Calculated properties

Calculations on Sc2Se3 (C2/m) with MACE-MPA-0+D3(BJ) (machine-learned potential) (remark: without LO-TO splitting) yield a maximum zone-center phonon frequency (no LO-TO splitting) of 295 cm^-1.
Calculations on orthorhombic Al₃GaP₃N (Pmm2, #25) with PBEsol yield a lowest optical-branch frequency at the BZ center (negative for an imaginary mode) of 89.78 cm^-1.
With GFN1-xTB (tight binding), we obtain for orthorhombic Ga₂Al₂P₃As (Fmm2, #42) a volume per atom of 22.0 Å³ per atom.
Calculations on orthorhombic BiNi₆Sb (Cmmm, #65) with PBEsol+SOC yield a DOS near EF (about ±0.2 eV) of 0.834 states/eV per atom.
With HSE06, we obtain for TiSi2C3 (P3m1) (+1% biaxial strain in the (10-10) plane) a calculated smallest valence-to-conduction band gap at the same k-point of 2.027 eV.
Calculations on Sc3InN4 (Pmmm) (-1.2% biaxial strain in the (010) plane) with PET-OMat-S+D3(BJ) (machine-learned potential) yield a strain-induced change in total energy of 4.479 meV atom⁻¹ and an average in-plane stress (tensile positive) of -5.319 GPa.
Calculations on orthorhombic K₅H₄Br (Immm, #71) with PET-MAD-S 1.6+D3(BJ) (machine-learned potential) yield a polycrystalline shear modulus in the Voigt-Reuss-Hill approximation of 10.65 GPa, a VRH Young's modulus of 25.96 GPa, a Hill-averaged Poisson ratio of 0.219, a polycrystalline longitudinal elastic wave velocity vl of 4.032 km s⁻¹, a polycrystalline shear wave velocity of 2.418 km s⁻¹ and a Debye temperature derived from elastic moduli of 270.6 K.
With PBEsol, we obtain for monoclinic Al₂MoTi₂ (C2/m, #12) (remark: without LO-TO splitting) a maximum zone-center phonon frequency (no LO-TO splitting) of 369 cm^-1.
With optPBE-vdW, we obtain for rhombohedral SiCl₃ (R3̄, #148) a calculated VBM–CBM gap of 5.00 eV.
Calculations on rhombohedral PbNiO₃ (R3c, #161) with r2SCAN (remark: doubtful: the cells may be in different spin or electronic states, so their differences needn't come from the stated change) yield a volume per atom of 11.0 Å³ per atom.
With PBEsol, we obtain for orthorhombic TaSi₂ (Fddd, #70) a DOS near EF (about ±0.2 eV) of 0.303 states/eV per atom.
Calculations on tetragonal GeSi₇ (P4̄m2, #115) (+3% isotropic strain within the (001) plane) with PBEsol0 yield a calculated VBM–CBM gap of 1.22 eV.
Calculations on tetragonal Ag₂ScY (P4/mmm, #123) with PBEsol yield a lowest optical-branch frequency at the BZ center (negative for an imaginary mode) of 89.66 cm^-1, a phonon contribution to the basal-plane electrical resistivity at 300 K of 21.43 μΩ·cm, a phonon-limited resistivity along the c axis at 300 K of 27.83 μΩ·cm, an electron-phonon coupling parameter of 0.347 and an electronic mean free path at T = 300 K of 5.620 nm.
Calculations on RuPd5 (P-62m) (+3% uniaxial strain along [11-20]) with HSE06 yield a volume per atom of 14.7 Å³ per atom.
Calculations on monoclinic Mn₆SSe₂Te₃ (Pm, #6) with MACE-MPA-0 (machine-learned potential) (remark: not the ground state) yield a B0 of 40 GPa.
Calculations on cubic Ni (Pm3̄n, #223) with AM05 yield a net magnetization of 0.62 μ_B/atom. Experiment gives Ni (fcc, Fm-3m) a saturation moment per atom of 0.6 μB.
Calculations on tetragonal ScGaSrS₄ (P4/nbm, #125) with MACE-MPA-0 (machine-learned potential) yield a polycrystalline shear modulus in the Voigt-Reuss-Hill approximation of 11.32 GPa, a VRH Young's modulus of 29.61 GPa, a C11 of 38.92 GPa, a C12 of 14.13 GPa, a C13 of 10.67 GPa and a C33 of 96.38 GPa.
Calculations on Hf2CAs (P63/mmc) with SevenNet-l3i5 (machine-learned potential) yield a volume per atom of 15.9 Å³ per atom.
With r2SCAN, we obtain for tetragonal Fe₂Pt₅Mn (I4/mmm, #139) (remark: not the ground state) a volume per atom of 14.6 Å³ per atom.
With EAM (force field), we obtain for L12 TiAl3 (Pm-3m) (+4.5% shear strain between [110] and [001]) a strain-induced change in total energy of 7.615 meV atom⁻¹ and a shearing stress (τ) of 3.248 GPa.
With SCAN, we obtain for monoclinic VLi₃O₄ (C2/m, #12) a calculated smallest valence-to-conduction band gap at the same k-point of 1.362 eV. Measurements on VLi3O4 (Pmn21) find an optical gap of 3.87 eV (single crystal, UV-visible transmission edge).
With r2SCAN+D3(BJ)-ATM, we obtain for rhombohedral Mg₅SSeTe₃ (R3m, #160) an E_form of -1.21 eV/atom.
Calculations on monoclinic AgKH₂ (C2/m, #12) with PBEsol yield a volume per atom of 18.8 Å³ per atom.
Calculations on tetragonal AuIn₃Sb₄ (I4̄2m, #121) with PET-OMAD-S (machine-learned potential) yield an E_form of 0.05 eV/atom.
With r2SCAN, we obtain for ferroelectric NbLiO₃ (under uniaxial strain of -1.2% in the [0001] direction) a strain-induced change in total energy of 0.983 meV atom⁻¹ and a uniaxial stress σ (positive in tension) of -2.478 GPa.
Calculations on tetragonal Zn₃AuPd₂ (P4/mmm, #123) (at p = 2.5 GPa) with PBEsol yield a calculated VBM–CBM gap of 0.00 eV.
Calculations on hexagonal InZr₄AgC₂ (P6̄m2, #187) with r2SCAN+rVV10 yield an E_form of -0.70 eV/atom.
With r2SCAN, we obtain for cubic Sc₄P₃Se (Pm3̄m, #221) an E_form of -1.79 eV/atom.
Calculations on tetragonal ZnCdS₂ (P4̄m2, #115) (under uniaxial strain of +1.6% in the [001] direction) with HSE06 yield a calculated smallest valence-to-conduction band gap at the same k-point of 2.331 eV.
Calculations on tetragonal AgZrHf (P4/nmm, #129) with mBEEF yield an E_form of -0.06 eV/atom.
Calculations on hexagonal Sc₂S (P6₃/mmc, #194) with r2SCAN yield a phonon contribution to the basal-plane electrical resistivity at 300 K of 74.20 μΩ·cm, a phonon-limited resistivity along the c axis at 300 K of 65.42 μΩ·cm, an electron-phonon coupling parameter of 0.600 and an electronic mean free path at T = 300 K of 1.904 nm.
With MACE-MPA-0 (machine-learned potential), we obtain for monoclinic Sr₆S₅Se (C2/m, #12) (+0.75% isotropic strain within the (001) plane) a volume per atom of 28.7 Å³ per atom.